According to GW (G0W0 from r2SCAN), Cd4ZnSSe4 in Imm2 (strained +3% in shear between [100] and [010]) has a computed direct band gap of 1.607 eV.
According to rMS-RPBEl, B3As2Sb in I-4m2 (at 5 GPa) has a computed direct band gap of 1.011 eV.
According to vdW-DF3-opt1, CuBS2 in I-42d has a computed direct band gap of 1.710 eV. Experimentally, it has a band gap of 3.61 eV (powder, UV-Vis diffuse reflectance).
At the LDA level, Ga2AlInTeSe3 in Cm (under biaxial strain of +0.8% in the (100) plane) shows a computed direct band gap of 0.428 eV.
At the evGW0@r2SCAN level, Al3InSb4 in P-43m shows a computed direct band gap of 1.545 eV.
At the HLE17 level, SrPbF6 in Fm-3m (on the lattice of SrThF6) shows a computed direct band gap of 3.926 eV.
According to LC-ωPBE, ZnHg2Be3Se6 in P3m1 has a computed direct band gap of 5.641 eV.
At the revM06 level, InCuSiS4 in I-4 (under biaxial strain of +0.5% in the (001) plane) shows a computed direct band gap of 4.539 eV.
At the HSE level, SnLa2BaO6 in R3 (+1.5% [0001] uniaxial strain) shows a computed direct band gap of 5.001 eV.
According to LDA, 4H-ZnS in P6_3mc (under 7.5 GPa) has a computed direct band gap of 2.287 eV. In experiments on ZnS (4H, P63mc) at ambient pressure, the band gap is 3.85 eV.
At the BEEF-vdW level, RuO4 in C2/c (under 1.5 GPa) shows a computed direct band gap of 2.458 eV.
At the DD-RSH-CAM level, AlSc2N3 in Immm (+3.6% strain along the [010] axis, no transverse cell relaxation) shows a computed direct band gap of 3.209 eV.
According to HSE, Pb5ZnS3Se3 in R3 has a computed direct band gap of 2.085 eV.
At the r²SCAN level, NbLi3O4 in Imm2 shows a computed direct band gap of 3.796 eV.
At the HSE level, AgYCaSe3 in Cmcm (using the SrYAgSe3 cell parameters) shows a computed direct band gap of 2.372 eV.
According to HSE, Al2B3N5 in Imm2 (under 9 GPa) has a computed direct band gap of 4.621 eV.
According to DD-r2SCANH, Mg2Zn3Se5 in R3m has a computed direct band gap of 3.232 eV.
At the WC level, Lu3LaN2Se2F2 in Cm ((010) in-plane biaxial strain of +1%, no out-of-plane cell relaxation) shows a computed direct band gap of 1.716 eV.
According to HSE06+D3, Y2O2BrI in P4mm has a computed direct band gap of 4.835 eV.
According to GW (G0W0 from r2SCAN), Al3GaN4 in P-43m (under biaxial strain of -0.75% in the (001) plane) has a computed direct band gap of 5.009 eV. In the lab, Al3GaN4 (alloy, P63mc) shows a band gap of 5.2 eV (film, doped, 295 K, photoluminescence).
At the HISS level, SnCdCu2SeTe3 in Cm (+3% strain along the [010] axis, no transverse cell relaxation) shows a computed direct band gap of 0.969 eV, a strain-induced change in total energy of 6.746 meV per atom and a uniaxial stress (+ tensile, − compressive) of 2.453 GPa.
At the WC level, InAg2BS4 in I-4 (under biaxial strain of +3% in the (001) plane) shows a computed direct band gap of 1.211 eV.
According to GGA-PBEsol, AgLi3Si2O6 in P2_1 (using the Li3AgGe2O6 cell parameters) has a computed direct band gap of 2.286 eV.
According to r2SCAN+rVV10, SrCdAsI in R-3m (+1% biaxial strain in the (0001) plane) has a computed direct band gap of 0.969 eV.
According to HSE, HgCd3S2Se2 in P3m1 has a computed direct band gap of 0.977 eV.
At the r2SCAN+D3(BJ) level, PtN2O2 in R-3m ((0001) in-plane biaxial strain of +4.5%, no out-of-plane cell relaxation) shows a computed direct band gap of 2.021 eV.
At the HISS+SOC level, chalcopyrite AlAgTe2 (under biaxial strain of -1.6% in the (110) plane) shows a computed direct band gap of 2.309 eV. Measurements on unstrained AlAgTe2 (chalcopyrite, I-42d) find a band gap of 2.27 eV (direct).
According to mTASK, CdSiP2 in I-42d (-1% biaxial strain in the (100) plane) has a computed direct band gap of 2.248 eV. In the lab, unstrained CdSiP2 (chalcopyrite, I-42d) shows a smallest direct gap of 2.71 eV (90 K, thermoreflectance).
According to optB88-vdW, Al2BaO4 in C2 (-2.4% [001] uniaxial strain) has a computed direct band gap of 4.453 eV. Experimentally, Al2BaO4 (P63) has an optical gap of 6.5 eV (roughly, at 10 K, by ultraviolet excitation spectroscopy, on a powder).
According to DSH, Sc2O2S in P-3m1 (-4.5% strain along the [0001] axis, no transverse cell relaxation) has a computed direct band gap of 4.530 eV.
According to HISS, CdCu2SiSeTe3 in Cm has a computed direct band gap of 1.703 eV.
According to DD-PBE0, BBr3 in P6_3/m (under 2 GPa) has a computed direct band gap of 6.266 eV.